Calculated properties

LDA gives titanium dioxide (TiO$_2$) (P6$_2$22) (remark: doubtful: it includes the strain energy of another functional's geometry) an energy of formation of -3.17 eV/atom. When TiO2 (rutile, P42/mnm) is measured, the formation enthalpy is -912 kJ/mol, or -3.15 eV/atom (298 K).

SCAN predicts that wurtzite CdS (P63mc) (remark: doubtful: it includes the strain energy of another functional's geometry) has an energy of formation of -0.77 eV/atom. In experiments on it, the formation enthalpy is -161.9 kJ/mol (hexagonal).

PBEsol predicts that Cd$_3$F$_2$Br$_2$Cl$_2$ (Fmmm) has an energy of formation of -1.29 eV/atom.

PET-OMat-S (machine-learned potential) gives NiPdMn2 (I4/mmm) (remark: not the ground state) an energy of formation of -0.09 eV/atom.

PBEsol predicts that B20 PtAl has an energy of formation of -1.06 eV/atom. In the lab, it shows a formation enthalpy of -199.9 kJ/mol (quoted from the de Boer and Pretorius compilations).

r2SCAN+rVV10 gives a 2D form of alpha-germanium selenide (1 ML) (remark: doubtful: it relaxed to a cell whose proportions differ from the given one's by over 8%) an energy of formation of -0.09 eV/atom.

PBE gives Ti$_3$IrSi$_4$ (Pm) an energy of formation of -0.63 eV/atom.

PBE+D3(BJ) gives a 2D form of WSSe (R3m) (1 ML) an energy of formation of -0.63 eV/atom.

PBE predicts that B2 CoFe has an energy of formation of -0.07 eV/atom.

PBE predicts that GaAl$_2$ (C2/m) has an energy of formation of 0.03 eV/atom.

RPBE+D3 gives LiBiCl4 (C2/m) (remark: doubtful: it includes the strain energy of another functional's geometry) an energy of formation of -1.32 eV/atom.

optB88-vdW gives InSe (R3m) (remark: doubtful: it includes the strain energy of another functional's geometry) an energy of formation of -0.50 eV/atom. Experimentally, it has a formation enthalpy of -0.611 eV per atom (at 298 K).